DFT results

crystal, space group, system, method, result, observed
trigonal BiGeTe3, "P-31m, trigonal", "neutral Te vacancy defect, Te-rich", r2SCAN, E_f 1.16 eV, -
triclinic V6Fe4Ca3O24 (001) surface, "P-1, triclinic", -, r²SCAN+U, ionization energy 6.94 eV, -
monoclinic SnAg3P7, "P21/m, monoclinic", -, r2SCAN, atomic volume 20.1 Å³/atom, volume = 19.82 Å³/atom (diffraction)
ilmenite-type NbLiO3, -, -, r2SCAN, atomic volume 11.2 Å³/atom, volume = 11.26 Å³/atom (diffraction)
tetragonal Mn3Rb4F10, "I4/mmm, tetragonal", -, r²SCAN+U, atomic volume 16.3 Å³/atom, -
hexagonal Ti3C2Bi, "P63/mmc, hexagonal", -, r2SCAN, density 7.48 g/cm³; energy of cohesion 6.00 eV atom⁻¹; density of states at the Fermi level 0.494 per eV per atom, -
tetragonal Ga2InHf2 (201) surface, "P4/mbm, tetragonal", -, r2SCAN, E_vac − EF 4.38 eV, -
Pd2CdAl, Fm-3m, -, r2SCAN, compression modulus 149 GPa, -